DFT results

compound, symmetry, system, functional, remark, top optical phonon [cm-1], observed
IrSrZn, "P-6m2, hexagonal", -, vdW-DF, without LO-TO splitting, 214, -
Hf3NbGa2N2, P3m1, -, DFT (r2SCAN), without LO-TO splitting, 541, -
Ga3LiSc2, "P3m1, trigonal", -, PET-MAD-S 1.6 (machine-learned potential), without LO-TO splitting, 481, -
GeN2OTi, "Cc, monoclinic", -, CAM-B3LYP+SOC, without LO-TO splitting, 929, -
rock-salt ZnTe, Fm-3m, -, DFT (r2SCAN), without LO-TO splitting, 55, "ZnTe (zinc blende, F-43m): highest zone-centre phonon 177 cm⁻¹ (single crystal, 300 K, off-resonance Raman)"
K2Cd2OSe2, C2/m, -, hybrid DFT (HSE06), without LO-TO splitting, 579, -
AlMoNi2, "P4/mmm, tetragonal", strained +1.5% in shear between [110] and [001], DFT (PBEsol), without LO-TO splitting, 333, -
AlMo2N4V, "P3m1, trigonal", -, PET-OMAD-S (machine-learned potential), without LO-TO splitting, 809, -
CCa2, "Fm-3m, cubic", -, DFT (PBEsol), without LO-TO splitting, 253, -
TaNbPd2, P4mm, on the lattice of TaVPd2, PET-MAD-S 1.6 (machine-learned potential), without LO-TO splitting, 249, -
SrLaAsS, R3m, +5.4% shear strain between [11-20] and [0001], DFT (r2SCAN), without LO-TO splitting, 220, -
Ag2Ca3Si, "P4/mmm, tetragonal", -, hybrid DFT (HSE06), without LO-TO splitting, 231, -
BrCl4IRb2S, "I4mm, tetragonal", -, DFT (PBEsol), without LO-TO splitting, 332, -
OPb3Sn, "Pm-3m, cubic", using the Ca3SnO cell parameters, MACE-MPA-0 (machine-learned potential), without LO-TO splitting, 240, -
Al6As2P3Sb, "Cm, monoclinic", using the Ga6P3SbAs2 cell parameters, DFT (r2SCAN), without LO-TO splitting, 441, -
NiZnGe, P4/nmm, -, DFT (PBEsol), without LO-TO splitting, 241, -